DFT results

We ran r2SCAN+rVV10 on Tl2Hg3Se4 [C2/c] and found that its density is 8.83 g/cm^3, its energy relative to competing phases is -22 meV per atom and its cohesive energy Ec is 2.30 eV/atom.
We ran r2SCAN+U on In7GaV8O28 [C2] and found that its formation energy per atom is -2.2 eV/atom.
We ran HSE06 on AgAl7O48Y24 [No. 8] and found that its computed energy gap is 1.9 eV.
When K2TcN3 [Cmcm] is calculated with r²SCAN, the computed energy gap is 0.6 eV.
When perovskite CrO3Y is calculated with HSE06, the computed minimum direct energy gap is 4.51 eV and the computed band gap in the presence of spin-orbit coupling is 4.42 eV.
We ran r²SCAN on ordered Sr0.5Ca0.5Al2(211) surface [No. 216] and found that its specific surface energy is 0.9 J m-2.
When AsZn [No. 61] is calculated with G0W0 from r2SCAN, the quasi-particle gap from single-shot GW is 0.87 eV. When it is measured, the band gap is 0.9 eV (diffuse reflectance).
When SiC6P2H18Cl4(011) surface [No. 14] is calculated with r2SCAN+rVV10, the specific surface energy is 0.1 J m-2.
We ran LDA on B3Ru2(11-28) surface [No. 194] and found that its specific surface energy is 3.5 J m-2.
When InGaSe3 [P61] is calculated with r2SCAN+rVV10, the density is 5.27 g/cm^3, the energy relative to competing phases is -10 meV per atom and the cohesive energy Ec is 3.45 eV/atom.
We ran r²SCAN on Ga5MnV(110) surface [No. 65] and found that its specific surface energy is 1.1 J m-2.
When InV2 [No. 139] is calculated with r²SCAN, the largest site-resolved magnetic moment is 1.38 μ_B, the magnetization is 0.00 T, the magnitude of the spin polarisation of the Fermi-level density of states is 0.00 % and the energy of the lowest non-ferromagnetic order relative to the ferromagnetic state is -19 meV per magnetic atom.